DFT results

HISS run on InMg6Ba2 (#164) finished: calculated VBM–CBM gap = 0.00 eV
DFT (PBEsol) run on WMgBa2O6 (#139) finished: calculated VBM–CBM gap = 2.87 eV
r2SCAN+rVV10 run on Zr4CoNiGe2Si2 (Cm) finished: calculated VBM–CBM gap = 0.00 eV
mBEEF run on Ni4PtMn (#65) finished: calculated VBM–CBM gap = 0.00 eV
hybrid DFT (HSE06) run on Al5PAs2Sb2 (#119) finished: calculated VBM–CBM gap = 1.52 eV
DFT (LDA) run on C7H9N (#43) finished: calculated VBM–CBM gap = 3.65 eV
hybrid DFT (HSE06) run on CdZn4Lu6Si (#65), fixed Sc6Zn4CdSi cell finished: calculated VBM–CBM gap = 0.00 eV
hybrid DFT (HSE06) run on BiIn2Au8 (#2), (100) plane strained biaxially by +1.6% finished: calculated VBM–CBM gap = 0.00 eV
vdW-DF-C09 run on Fe5Si (P-62m) finished: calculated VBM–CBM gap = 0.00 eV
DFT (PBEsol) run on Sn4SiCGe4 (#1), 1 GPa finished: calculated VBM–CBM gap = 0.00 eV
HSE06@PBE run on SnCs2GeI6 (#160), uniaxially strained by +2% along [11-20] finished: calculated VBM–CBM gap = 0.56 eV [measured: SnCs2GeI6 (alloy, R3m): band gap 1.5 eV (film, optical absorption)]
hybrid DFT (HSE06) run on ordered In0.4Al0.6N (#12) finished: calculated VBM–CBM gap = 3.31 eV